Simulation summary

Within DFT (r2SCAN), GaZn3Mg4Ba2 [P-4m2, No. 115] is found to have a magnetisation of 0.029 T and a spin polarisation at Fermi level of 3 %. Ca3SeS2 [Immm] was studied in DFT (r2SCAN), where its formation energy equals -2.4 eV/atom. Mn2NbO7P [Cm, No. 8] was studied in r2SCAN+U shifted to the HSE06 gap, where its refractive index at long wavelengths equals 1.88, its electronic permittivity equals 3.54, its refractive index at 589 nm equals 1.93, its birefringence at long wavelengths equals 0.087, its birefringence at 589 nm equals 0.098 and its Abbe number equals 27. Within DFT (r2SCAN), Co2B [Fddd, No. 70] is found to have a site moments (B) of -0.06 μB. Within DFT (r2SCAN), TlGaF4 [C2/c] is found to have a mean Bader charge (Tl) of 0.89 e, a mean Bader charge (Ga) of 2.21 e and a mean Bader charge (F) of -0.78 e. ScCdTlF6 [Imma, No. 74] was studied in DFT (r2SCAN), where its hole mass (along a) equals 4.9 m_e, its hole mass (along b) equals 16 m_e and its hole mass (along c) equals 20 m_e. DyHBr2 [R3m] was studied in r2SCAN+rVV10, where its volume equals 22 Å³/atom. ScO2 [C2/m, No. 12] was studied in DFT (r2SCAN), where its hole mass (at 2° from a) equals 1.6 m_e, its hole mass (along b) equals 2.6 m_e and its hole mass (at 2° from the normal to the ab plane) equals 13 m_e. Within DFT (r2SCAN), Cs2K2PuO6 [C2/m] is found to have a quadrupole coupling size (K) of 4.83 MHz and a highest NQR line (K) of 2.43 MHz. CaP4O11 [Cmce] was studied in DFT (r2SCAN), where its electrons per atom (filled shells, P 3p) equals 1.2, its band centre from the valence band top (filled shells, P 3p) equals -5.82 eV, its electrons per atom (filled shells, O 2p) equals 5.0 and its band centre from the valence band top (filled shells, O 2p) equals -2.88 eV. Within DFT (r2SCAN), Ru5MoY2B2 [P4/mbm, No. 127] is found to have a formation energy of -0.4 eV/atom. MoPbF5 [C2/c, No. 15] was studied in hybrid DFT (HSE06), where its theoretical band gap equals 3.8 eV. Within DFT (r2SCAN), C32H16Cl2N8Sn [P-1] is found to have a r2SCAN gap without the coupling of 1.07 eV. As measured, CaAuIn (Pnma) has a volume of 23.72 Å³/atom (diffraction). Within DFT (r2SCAN), CaAuIn [P-62m] is found to have a volume of 24 Å³/atom. Within DFT (r2SCAN), Ni3Pt [C2/m] is found to have a unscreened plasma energy of free electrons of 6.17 eV, a least unscreened plasma energy over polarisations of 5.15 eV, a plasmonic quality −ε1/ε2 at 633 nm of 0.61, a sunlight absorbed by an opaque piece of 28 %, a daylight through a 10 nm film of 19 % and a width of hyperbolic range of 0.00 eV. Within DFT (r2SCAN), GaPtRuSc [F-43m, No. 216] is found to have a mean Bader charge (Sc) of 1.58 e, a mean Bader charge (Ru) of -0.69 e, a mean Bader charge (Pt) of -1.37 e and a mean Bader charge (Ga) of 0.48 e. PaY2Tl2Se6 [C2/m, No. 12] was studied in r2SCAN+rVV10, where its mean Bader basin volume (Tl) equals 32.2 Å³, its mean Bader basin volume (Y) equals 15.3 Å³, its mean Bader basin volume (Pa) equals 21.3 Å³ and its mean Bader basin volume (Se) equals 36.5 Å³. Within r2SCAN+rVV10, HfPuCl6 [C2/m, No. 12] is found to have a site moments (Pu) of 5.17 μB and a site moments (Hf) of 0.19 μB. Within r2SCAN+rVV10, C10H20CuN2O4 [P1, No. 1] is found to have a nearest neighbours (N–H) of 1.02 Å, a nearest neighbours (H–C) of 1.09 Å, a nearest neighbours (C–O) of 1.24 Å and a nearest neighbours (Cu–O) of 1.93 Å. Co2Cs3F9 [C2/c, No. 15] was studied in hybrid DFT (HSE06), where its theoretical band gap equals 4.0 eV. Ga6TiZr [P4/mmm, No. 123] was studied in DFT (r2SCAN), where its interband ε2 (0.5 eV) equals 65, its interband ε2 (0.75 eV) equals 43, its interband ε2 (1 eV) equals 36, its interband ε2 (1.25 eV) equals 24, its interband ε2 (1.5 eV) equals 17 and its interband ε2 (2 eV) equals 18. Within DFT (r2SCAN), GaYO3 [C2/c, No. 15] is found to have a theoretical band gap of 4.0 eV. Within DFT (r2SCAN), CuCa2P2 [C2/m, No. 12] is found to have a bulk over shear modulus of 1.58, a longitudinal sound speed of 6.14 km/s, a transverse sound speed of 3.59 km/s, a mean sound speed of 3.98 km/s, a Debye temperature of 436 K and a minimum lattice thermal conductivity of 1.0 W/(m K). The 121Sb Mössbauer spectrum of MnSbO2At [P21/m] was studied in r2SCAN+rVV10, where its isomer shift against InSb (Sb) equals -5.85 mm/s, its quadrupole coupling (Sb) equals 11.29 mm/s, its field gradient Vzz (Sb) equals -25.8 ×10²¹ V/m² and its field gradient's asymmetry (Sb) equals 0.53. Within DFT (r2SCAN), Al5CuPt6 [Immm, No. 71] is found to have a width of hyperbolic range of 0.00 eV and a mean interband ε2 from 800 to 2500 nm of 37. Within DFT (r2SCAN), YIrAs [P-62m] is found to have a states at the Fermi level of 0.38 per eV per atom. Within r2SCAN+rVV10, C9H13CuIN9S3 [P-1, No. 2] is found to have a bulk over shear modulus of 2.45, a longitudinal sound speed of 2.99 km/s, a transverse sound speed of 1.54 km/s, a mean sound speed of 1.72 km/s, a Debye temperature of 227 K and a minimum lattice thermal conductivity of 0.66 W/(m K). Within DFT (r2SCAN), Ba3SrAu3 [P21/m] is found to have a states at the Fermi level per eV per atom of its element (Ba 5d) of 0.74, a states at the Fermi level per eV per atom of its element (Sr 4d) of 0.51 and a states at the Fermi level per eV per atom of its element (Au 5d) of 0.022. Within r2SCAN+U, FePrGe2O7 [P2_1/c, No. 14] is found to have a hole mass (along b) of 12 m_e, a hole mass (at 6° from c) of 20 m_e and a hole mass (at 6° from the normal to the bc plane) of 35 m_e. CuRhLaGe2 [I-4m2, No. 119] was studied in DFT (r2SCAN) (remark: metallic, and in good metals electrons carry most of the heat), where its bulk over shear modulus equals 2.71, its longitudinal sound speed equals 4.56 km/s, its transverse sound speed equals 2.27 km/s, its mean sound speed equals 2.55 km/s, its Debye temperature equals 286 K and its minimum lattice thermal conductivity equals 0.72 W/(m K). Al3Cu2Zr2 [Cmcm, No. 63] was studied in DFT (r2SCAN), where its interband ε2 (3 eV) equals 12 and its interband ε2 (5 eV) equals 12. AcPO4 [P2_1/c, No. 14] was studied in r2SCAN + SOC, where its valence spin splitting equals 0.00 meV, its valence spin splitting coefficient α equals 0.00 eV Å, its conduction spin splitting equals 0.00 meV and its conduction spin splitting coefficient α equals 0.00 eV Å.